Mn₃Li (Fm3̄m, cubic), double counting: fixed, bands: pbesol, kelvin: 600 | PBEsol+DMFT at 600 K with a fixed double counting, paramagnetic | paramagnet's gap by DMFT: 0.0 eV | paramagnet's largest lasting local moment along one axis by DMFT: 3.62 μB | largest instantaneous local moment along one axis by DMFT: 3.74 μB
UAgSmO₅ (C2/m, monoclinic) | r2SCAN | density: 8.40 g/cm³ | states at Fermi level: 0.309 per eV per atom
KSrGeNbO₆ (F4̄3m, cubic) | HSE06 | theoretical band gap: 4.53 eV
thorium monocarbide (P3̄m1, trigonal) | r2SCAN | formation energy: -0.38 eV/atom; vs lab value: ThC (Fm-3m): formation enthalpy = -29.6 kcal/mol (single crystal, 298 K)
ZnK₂H₂O (Cmcm, orthorhombic) | HSE06 | theoretical least direct gap: 4.22 eV
Ruddlesden-Popper MoSr₂O₄, bands: r2scan, kelvin: 600 | r²SCAN+DMFT on the frontier bands at 600 K, paramagnetic | paramagnet's gap by DMFT on the frontier bands: 0.0 eV; vs lab value: MoSr2O4 (I4/mmm): band gap = 0 eV (a metal, no gap)
CaV4CoInSi (Pmm2) | r2SCAN (remark: the magnetic order is undecided) | largest atomic moment: 1.94 μB | magnetisation: 0.09 T | size of the spin polarisation at Fermi level: 3 % | lead of parallel spins over the best other order: 0.0 meV per magnetic atom
ZnCoTiSb₂ (P2₁/m, monoclinic) | r²SCAN+rVV10 (remark: the magnetic order is undecided) | largest atomic moment: 0.97 μB | magnetisation: 0.08 T | size of the spin polarisation at Fermi level: 25 % | lead of parallel spins over the best other order: 2 meV per magnetic atom
magnesium orthovanadate (Cmce, orthorhombic) | r2SCAN | shear modulus: 71 GPa | Young's modulus: 177 GPa
GaNi₆Co (R3̄m, rhombohedral) | r2SCAN | density: 9.21 g/cm³ | energy above competing phases: 23 meV/atom | cohesive energy: 4.56 eV/atom | states at Fermi level: 0.83 per eV per atom
K2Mn7Fe4O20(OH)2 (P-1) | r²SCAN+U (remark: the magnetic order is undecided) | largest atomic moment: 3.96 μB | magnetisation: 0.03 T | lead of parallel spins over the best other order: -33 meV per magnetic atom
KLaAg6Sc3SbO12 (P312) | r2SCAN | density: 5.77 g/cm³ | cohesive energy: 4.91 eV/atom
BaNi3Se4 (P-1), no spin | r2SCAN | density: 6.24 g/cm³ | cohesive energy: 4.02 eV/atom | states at Fermi level: 0.458 per eV per atom
Ni₃Zn₄Cd₂Mg₁₂O₂₁ (Cm, monoclinic) | r²SCAN+U | gain of a spin spiral over the lowest collinear order: 1.0 meV per magnetic atom | twist of the spin spiral: 269 ° per nm | period of the spin spiral: 13 Å | angle from collinear of the spiral's nearest spins that turn: 83 °
Ni12Al11Si (P4/mmm) | r²SCAN+DMFT at 600 K with a fixed double counting, paramagnetic | paramagnet's gap by DMFT: 0.0 eV | mass enhancement by DMFT: 1.15 | electronic heat capacity coefficient γ by DMFT, per formula unit: 24.2 mJ/(mol K²) | largest instantaneous local moment along one axis by DMFT: 0.90 μB | paramagnet's largest lasting local moment along one axis by DMFT: 0.04 μB
Ga₄Cr₂Lu (I4/mmm, tetragonal), (101) facet | PBEsol | work function: 4.68 eV